Calculated properties

Hg4SSeTe2 (P3m1) / PET-OMat-S (machine-learned potential) / bulk modulus: 38 GPa
germanium monosulfide (Fm-3m), using the GeSe cell parameters / SevenNet-0 (machine-learned potential) / longitudinal speed of sound in a polycrystal: 4.763 km/s / transverse speed of sound in a polycrystal: 3.211 km/s / elastic Debye temperature: 366.1 K
titanium diselenide, sheet, using the HfSe<sub>2</sub> cell parameters / r2SCAN / calculated smallest direct gap: 0.401 eV
BiCuTe<sub>2</sub> (R3m) / PBEsol / lattice constant a: 4.332 Å / lattice constant c: 23.21 Å / density: 6.972 g/cm³ / mean distance to the nearest neighbour: 2.680 Å
KNaNiF4 (Fmm2), +2% biaxial strain in the (110) plane, other dimensions held / PBE / largest spin moment on one atom: 1.592 μB / energy relative to the unstrained cell: 2.643 meV/atom / mean in-plane stress, positive in tension: 1.840 GPa
Li<sub>2</sub>MoO<sub>6</sub>Ti (R3), (11-20)-plane biaxial strain: +3% / PBE / volume: 10.8 Å³/atom
AuF<sub>6</sub>O<sub>2</sub> (P-1), at 1.5 GPa / rev-vdW-DF2 / volume: 12.3 Å³/atom; vs measured: AuF6O2 (P-1) at ambient pressure: volume = 13.27 Å³/atom (diffraction)
MnZn3SeTe3 (Amm2) / PBEsol / net magnetic moment: 0.62 μB/atom
CsCl-type ruthenium monosilicide / PBE / formation energy: -0.63 eV/atom; vs measured: RuSi (phase not stated): formation enthalpy = -84.5 kJ/mol (298 K)
LuO<sub>6</sub>Sc<sub>2</sub>Y (P-6m2) / SevenNet-0 (machine-learned potential) / elastic constant C44: 76.04 GPa
1T-HfTe2 (P-3m1) / LDA (remark: without LO-TO splitting) / highest zone-center phonon frequency: 186 cm-1
Cu2SbBi (P-6m2) / LDA (remark: doubtful: it includes the strain energy of another functional's geometry) / formation energy: 0.10 eV/atom
SiCoGe (P-62m) / PBEsol / formation energy: 0.17 eV/atom
Cl<sub>2</sub>Co<sub>2</sub>O<sub>5</sub>Sr<sub>3</sub> (I4/mmm), (001)-plane biaxial strain: +1% / PBEsol / volume: 14.6 Å³/atom; vs measured: unstrained Cl2Co2O5Sr3 (I4/mmm): volume = 15.06 Å³/atom (diffraction)
hexagonal molybdenum phosphide / PBE / density of states within about 0.2 eV of the Fermi level: 0.404 states/eV per atom / mean Fermi velocity: 6.044 10⁵ m/s
PbSn (F-43m) / PET-OMat-S (machine-learned potential) / volume: 40.2 Å³/atom